First-principles data

Task: estimate the DFT-PBE result for orthorhombic Si2 Ti1 Zr1 in Pmn21, #31.
Answer: volume 16.3 Å^3/atom

Task: estimate the PBE0+D3(BJ) result for a sheet of TlGa3Ge4Te4 in Cm (2 layers) (remark: doubtful: the step to a band edge, which was taken from another method's bands, may not hold here).
Answer: ionization potential (IP) 4.95 eV

Measurements on SnO2 (P42/mnm) find a band gap of 3.5 eV (n-type electrode).
Q: What does DFT-HSE06 give for cassiterite (tin dioxide)?
A: The theoretical largest gap near EF is 2.834 eV and the theoretical HOMO-LUMO gap is 2.834 eV.

Q: What does DFT-r2SCAN give for ZrSnO4 in Pmma (remark: doubtful)?
A: The hole effective mass mh* harmonically averaged over directions is 1.262 m_e.

Q: What does HSE03 give for a two-dimensional (2D) nanosheet of Pt1 S8 Sn2 Zr1?
A: The electron affinity is 5.22 eV.

Task: estimate the DFT (LDA) result for trigonal Cd3 Mg3 S3 Se2 Te1 in P31m, #157.
Answer: CBM effective mass 0.15 m_e

Task: estimate the DFT-PBEsol result for the neutral oxygen vacancy (4-fold site) in tetragonal O6 Ru1 Sr2 Zr1 in I4/m, #87 (30-atom supercell).
Answer: DOS spin polarization near EF -68.51 %

Task: estimate the DFT-PBEsol result for a (100)-oriented slab of cobalt monogermanide (thickness ≈ 11 Å, Ni substituted for the outermost Co).
Answer: electronic DOS in a window of about ±0.2 eV centered on the Fermi energy 0.601 states/eV per atom

Experimentally, undoped MnSe (NaCl type, Fm-3m) has a band gap of 2.5 eV.
Task: estimate the HSE03 result for Ga substituting for Mn in MnSe in R-3m (1 in 14).
Answer: theoretical largest gap near EF 0.746 eV, theoretical HOMO-LUMO gap 0.409 eV, total magnetic moment per cell 4 μB and highest spin moment of any atom 4.453 μB

In experiments on Ni (Fm-3m), the work function is 5.03 eV (Richardson plot, bulk metal, thermionic emission).
Q: What does DFT-PBEsol give for the hcp nickel(10-10) surface (film 8.5 angstroms in thickness)?
A: The WF is 5.10 eV.

Q: What does SevenNet-l3i5 (machine-learned potential) give for the hexagonal Mo1 Ru1(11-20) surface in P-6m2, #187 (film 8.3 angstroms in thickness)?
A: The specific surface energy is 2.64 J m⁻².

Experiment gives Bi2Se3 (tetradymite-type, 2 quintuple layers, R-3m) an optical gap of 0.8 eV (few layers, film, 2 layers, optical absorption).
Task: estimate the LDA (VWN) result for a two-dimensional (2D) nanosheet of rhombohedral bismuth(III) selenide in R-3m, #166 (thickness of 2 layers).
Answer: theoretical minimum direct band gap 0.465 eV

Task: estimate the DFT-PBE result for the cubic Ag3 Pd1(111) surface in Pm-3m, #221 (film 7.1 angstroms in thickness).
Answer: average nearest-neighbor distance 2.856 Å, film thickness measured between the outermost atomic centers 4.724 Å and minimum interatomic distance 2.821 Å

Q: What does RPBE give for the orthorhombic Nb3 O8 Ta1(010) surface in Cmmm, #65 (film 3.5 angstroms in thickness) (remark: doubtful: it includes the strain energy of another functional's geometry)?
A: The specific surface energy is 1.12 J m⁻².

Q: What does mBJ give for the neutral silicon vacancy (site 2 of 2) in orthorhombic Ge1 O8 Si3 in Cmmm, #65 (24-atom supercell)?
A: The total magnetic moment per cell is 4 μB and the highest spin moment of any atom is 0.635 μB.

Task: estimate the DFT-PBEsol result for B2 cobalt aluminide in Pm-3m, #221.
Answer: electronic DOS in a window of about ±0.4 eV centered on the Fermi energy 0.426 states/eV per atom

Q: What does DFT-r2SCAN give for tetragonal lanthanum copper oxysulfide in P4/nmm, #129?
A: The formation enthalpy is -2.31 eV per atom.

Task: estimate the DFT-PBEsol result for the tetragonal lithium nitride hydride(001) surface in I41/a, #88 (film 4.9 angstroms in thickness).
Answer: theoretical minimum direct band gap 1.207 eV

Task: estimate the DFT (LDA) result for a sheet of InSe in R3m (3 layers).
Answer: ionization potential (IP) 5.70 eV

Q: What does PBE+D3(BJ) give for a two-dimensional (2D) nanosheet of 2H-WSSe (thickness of 2 layers)?
A: The CBM effective mass is 0.61 m_e.

In experiments on Al0.5In0.5N (alloy, wurtzite, P63mc), the optical gap is 2.56 eV (film, sputtered on sapphire, degenerate n-type 10^20-10^21 cm-3, Burstein-Moss shifted).
Task: estimate the HSE06+D3(BJ)-ATM result for AlInN2 in R3m.
Answer: theoretical energy band gap 1.94 eV

Task: estimate the DFT-r2SCAN result for the (001) surface of B19 MoIr in Pmma (4.8 Å film).
Answer: average nearest-neighbor distance 2.651 Å, film thickness measured between the outermost atomic centers 2.869 Å and minimum interatomic distance 2.651 Å

Task: estimate the DFT-PBEsol result for the neutral antimony vacancy in tetragonal In3 P2 Sb1 in I-4m2, #119 (30-atom supercell).
Answer: mean outward displacement of first-shell atoms from the defect site -0.487 Å and maximum atomic displacement in the host lattice 0.593 Å

Q: What does DFT-PBE give for the tetragonal Nb1 O4 Ti1(100) surface in I-4m2, #119 (film 5.9 angstroms in thickness)?
A: The net magnetic moment μ is 0.06 μ_B/atom.

Task: estimate the DFT (LDA) result for the (10-10) surface of ZrN in P63/mmc (11.0 Å film).
Answer: electronic DOS in a window of about ±0.2 eV centered on the Fermi energy 0.393 states/eV per atom

Q: What does MACE-MPA-0+D3(BJ) (machine-learned potential) give for a bismuth atom occupying a tellurium lattice site in hexagonal zinc telluride in P63mc, #186 (1 out of 18)?
A: The ΔE_sub is 1.62 eV.

Task: estimate the DFT-PBEsol result for Li9BiSb2 in Immm.
Answer: formation enthalpy -0.62 eV per atom

Task: estimate the HSE03 result for trigonal Cd1 Mg1 Se6 Zn4 in P3m1, #156.
Answer: theoretical energy band gap 2.18 eV

Q: What does EAM (force field) give for the trigonal Fe2 Ni1(0001) surface in P-3m1, #164 (film 7.4 angstroms in thickness)?
A: The specific surface energy is 1.89 J m⁻².

Q: What does DFT-PBEsol give for an antimony atom occupying a germanium lattice site (site 6 of 7) in rhombohedral Ge7 Sn1 in R3m, #160 (1 out of 28) (remark: doubtful)?
A: The electronic DOS in a window of about ±0.4 eV centered on the Fermi energy is 0.134 states/eV per atom.

Task: estimate the DFT-HSE06 result for a sheet of LaScTe3 in P3m1 (2 layers) (remark: doubtful: the gap is so narrow that the bands may be crossed or inverted).
Answer: theoretical minimum direct band gap 0.525 eV

Task: estimate the PET-OMAD-S (machine-learned potential) result for the monoclinic Pt1 Zn1 Zr4(100) surface in C2/m, #12 (film 16.3 angstroms in thickness).
Answer: specific surface energy 2.04 J m⁻²